AM05 run on Sr2ZrSnO6 in P4/mmm finished: E_form = -2.80 eV/atom
LAK run on pseudobrookite-type MgTi₂O₅ finished: V/N = 11.6 Å^3/atom [experiment: volume 11.37 Å³/atom (diffraction)]
PBE+D3(BJ) run on WSeTe in P6̄m2 finished: computed smallest direct gap = 0.735 eV
EAM (force field) run on eta2-AlCu, +3% biaxial strain in the (001) plane, other dimensions held finished: strain energy per atom = 26.88 meV atom⁻¹, average in-plane normal stress (+ tensile, − compressive) = 9.341 GPa